Calculations on CaTi$_{2}$O$_{4}$ [Cmcm] with r2SCAN yield a cell parameter a of 3.083 angstrom, a b-axis length of 9.719 angstrom, a c-axis length of 10.05 angstrom, a D$_{calc}$ of 4.406 g/cm^3 and a nearest-neighbor distance averaged over all atoms of 2.048 angstrom. In experiments on CaTi2O4 (Cmcm), a = 3.136, b = 9.727, c = 9.976 Å (diffraction, on the paper's own axes).
With r2SCAN, we obtain for NiCu3Al3 [R3m] a cell parameter a of 2.699 angstrom, a c-axis length of 42.31 angstrom, a D$_{calc}$ of 6.164 g/cm^3 and a nearest-neighbor distance averaged over all atoms of 2.523 angstrom.
Calculations on ZrTi2NiSi4 [Pm] with PBEsol yield a cell parameter a of 4.932 angstrom, a b-axis length of 3.712 angstrom, a c-axis length of 6.677 angstrom, a D$_{calc}$ of 4.935 g/cm^3, a nearest-neighbor distance averaged over all atoms of 2.415 angstrom and a conventional unit-cell parameter β of 99.81 degrees.
With r2SCAN, we obtain for Ir$_{5}$GaAl$_{4}$ [P4/mmm] a cell parameter a of 2.999 angstrom, a c-axis length of 15.00 angstrom, a D$_{calc}$ of 14.01 g/cm^3, a nearest-neighbor distance averaged over all atoms of 2.596 angstrom, a minimum distance from Ir to its nearest neighbors of 2.594 angstrom and a maximum first-shell bond length around iridium of 2.611 angstrom.
With r²SCAN+D3(BJ), we obtain for CH3N3O2S [P-1] a cell parameter a of 5.597 angstrom, a b-axis length of 5.938 angstrom, a c-axis length of 7.407 angstrom, a D$_{calc}$ of 1.811 g/cm^3, a nearest-neighbor distance averaged over all atoms of 1.214 angstrom and a minimum distance from O to its nearest neighbors of 1.434 angstrom. When CH3N3O2S (P-1) is measured, a = 5.624, b = 5.95, c = 7.633 Å (single crystal, 120 K, single-crystal X-ray diffraction, on the paper's own axes).
With PBEsol, we obtain for Ti$_{4}$CrCN$_{4}$ [I4mm] a cell parameter a of 2.973 angstrom, a c-axis length of 20.99 angstrom, a D$_{calc}$ of 5.578 g/cm^3 and a nearest-neighbor distance averaged over all atoms of 2.065 angstrom.
With PBEsol, we obtain for BaAu$_{2}$VSe$_{4}$ [I222] (spins alternating (001) planes) a cell parameter a of 6.419 angstrom, a b-axis length of 7.795 angstrom, a c-axis length of 8.297 angstrom, a D$_{calc}$ of 7.185 g/cm^3 and a nearest-neighbor distance averaged over all atoms of 2.499 angstrom.
Calculations on Sn3S [Pmm2] (+2% biaxial strain in the (001) plane) with r2SCAN yield a cell parameter a of 4.325 angstrom, a b-axis length of 5.982 angstrom, a c-axis length of 4.293 angstrom, a D$_{calc}$ of 5.805 g/cm^3, a nearest-neighbor distance averaged over all atoms of 2.834 angstrom and a minimum distance from Sn to its nearest neighbors of 2.677 angstrom.
With r2SCAN, we obtain for FePdNi [C2/m] a cell parameter a of 8.518 angstrom, a b-axis length of 3.532 angstrom, a c-axis length of 5.345 angstrom, a D$_{calc}$ of 9.675 g/cm^3, a nearest-neighbor distance averaged over all atoms of 2.506 angstrom and a conventional unit-cell parameter β of 109.4 degrees.
With PBEsol, we obtain for Pb$_{5}$SSe$_{4}$ [I4/m] a cell parameter a of 9.572 angstrom, a c-axis length of 6.059 angstrom, a D$_{calc}$ of 8.279 g/cm^3 and a nearest-neighbor distance averaged over all atoms of 2.993 angstrom.
Calculations on hafnium trisulfide [P2$_{1}$/m] (+3% uniaxial strain along [100]) with HSE06+D3 yield a cell parameter a of 5.231 angstrom, a b-axis length of 3.565 angstrom, a c-axis length of 9.083 angstrom, a D$_{calc}$ of 5.426 g/cm^3, a nearest-neighbor distance averaged over all atoms of 2.309 angstrom and a minimum distance from S to its nearest neighbors of 2.057 angstrom. When HfS3 (monoclinic ZrSe3-type, P21/m) is measured, a = 5.114, b = 3.608, c = 8.974 Å (powder XRD, on the paper's own axes). When unstrained HfS3 (P21/m) is measured, the density is 5.7 g/cm³.
With r2SCAN, we obtain for Nb4GaC2P [P-6m2] (at 4.5 GPa) a cell parameter a of 3.214 angstrom, a c-axis length of 12.32 angstrom, a D$_{calc}$ of 7.475 g/cm^3, a nearest-neighbor distance averaged over all atoms of 2.307 angstrom, a minimum distance from C to its nearest neighbors of 2.173 angstrom and a maximum first-shell bond length around carbon of 2.221 angstrom.
Calculations on Y$_{2}$Ag [P$\bar{6}$2m] with r2SCAN yield a cell parameter a of 7.579 angstrom, a c-axis length of 4.985 angstrom, a D$_{calc}$ of 5.739 g/cm^3, a nearest-neighbor distance averaged over all atoms of 2.932 angstrom, a minimum distance from Y to its nearest neighbors of 2.827 angstrom and a maximum first-shell bond length around yttrium of 3.993 angstrom.
With r²SCAN+D3(BJ), we obtain for Bi$_{2}$SbTe$_{3}$ [P$\bar{3}$m1] (-1.5% uniaxial strain along [0001]) a cell parameter a of 4.402 angstrom, a c-axis length of 24.12 angstrom, a D$_{calc}$ of 7.567 g/cm^3, a nearest-neighbor distance averaged over all atoms of 3.073 angstrom, a minimum distance from Te to its nearest neighbors of 3.057 angstrom and a maximum first-shell bond length around tellurium of 3.254 angstrom.
Calculations on xenon difluoride [I4/mmm] with HSE06+D3 yield a cell parameter a of 4.393 angstrom, a c-axis length of 7.153 angstrom, a D$_{calc}$ of 4.074 g/cm^3, a nearest-neighbor distance averaged over all atoms of 1.995 angstrom, a minimum distance from Xe to its nearest neighbors of 1.995 angstrom and a maximum first-shell bond length around xenon of 1.995 angstrom. In the lab, XeF2 (I4/mmm) shows a = 4.315, c = 6.99 Å (tetragonal, single crystal, X-ray and neutron diffraction) and a density of 4.32 g/cm³ (tetragonal, calculated from crystal structure).
Calculations on Pt$_{6}$ZnSb [P4/mmm] (-2.4% biaxial strain in the (001) plane) with r2SCAN yield a cell parameter a of 3.873 angstrom, a c-axis length of 8.205 angstrom, a D$_{calc}$ of 18.32 g/cm^3, a nearest-neighbor distance averaged over all atoms of 2.738 angstrom, a minimum distance from Zn to its nearest neighbors of 2.738 angstrom and a maximum first-shell bond length around zinc of 2.758 angstrom.
With PBEsol, we obtain for double perovskite Ba2CdWO6 [No. 225] (at 6 GPa) a cell parameter a of 8.223 angstrom, a D$_{calc}$ of 7.968 g/cm^3, a nearest-neighbor distance averaged over all atoms of 2.138 angstrom, a minimum distance from W to its nearest neighbors of 1.909 angstrom, a maximum first-shell bond length around tungsten of 1.909 angstrom and a volumetric change of -3.944 %.
With PBEsol, we obtain for La$_{5}$P$_{4}$Sb [C2/m] (-1% biaxial strain in the (001) plane) a cell parameter a of 14.11 angstrom, a b-axis length of 4.233 angstrom, a c-axis length of 10.63 angstrom, a D$_{calc}$ of 5.658 g/cm^3, a nearest-neighbor distance averaged over all atoms of 2.970 angstrom and a minimum distance from Sb to its nearest neighbors of 3.140 angstrom.
Calculations on Y$_{2}$SnC [P6$_{3}$/mmc] with r2SCAN yield a cell parameter a of 3.638 angstrom, a c-axis length of 15.70 angstrom, a D$_{calc}$ of 5.692 g/cm^3, a nearest-neighbor distance averaged over all atoms of 2.702 angstrom, a minimum distance from Sn to its nearest neighbors of 3.331 angstrom and a maximum first-shell bond length around tin of 3.638 angstrom.
With r2SCAN, we obtain for Ag$_{2}$Cu$_{5}$ [I4/mmm] a cell parameter a of 2.786 angstrom, a c-axis length of 23.70 angstrom, a D$_{calc}$ of 9.632 g/cm^3 and a nearest-neighbor distance averaged over all atoms of 2.537 angstrom.
Calculations on HfTa$_{2}$TiO$_{8}$ [P2/m] (at 2.5 GPa) with r2SCAN yield a cell parameter a of 4.772 angstrom, a b-axis length of 3.089 angstrom, a c-axis length of 9.489 angstrom, a D$_{calc}$ of 8.504 g/cm^3, a nearest-neighbor distance averaged over all atoms of 2.001 angstrom and a minimum distance from Hf to its nearest neighbors of 2.052 angstrom.
With r2SCAN, we obtain for Hf$_{2}$TiSiO$_{8}$ [P2/m] (at 6 GPa) a cell parameter a of 4.561 angstrom, a b-axis length of 3.017 angstrom, a c-axis length of 9.168 angstrom, a D$_{calc}$ of 7.386 g/cm^3, a nearest-neighbor distance averaged over all atoms of 1.897 angstrom and a minimum distance from Hf to its nearest neighbors of 2.011 angstrom.
With PBEsol, we obtain for Fe3PtNi4 [Pmmm] a cell parameter a of 2.555 angstrom, a b-axis length of 5.038 angstrom, a c-axis length of 7.107 angstrom, a D$_{calc}$ of 10.84 g/cm^3 and a nearest-neighbor distance averaged over all atoms of 2.486 angstrom.
Calculations on Ga$_{5}$AlB$_{2}$N$_{8}$ [P3m1] with HSE06 yield a cell parameter a of 3.037 angstrom, a c-axis length of 19.80 angstrom, a D$_{calc}$ of 5.347 g/cm^3, a nearest-neighbor distance averaged over all atoms of 1.786 angstrom, a minimum distance from B to its nearest neighbors of 1.500 angstrom and a maximum first-shell bond length around boron of 1.509 angstrom.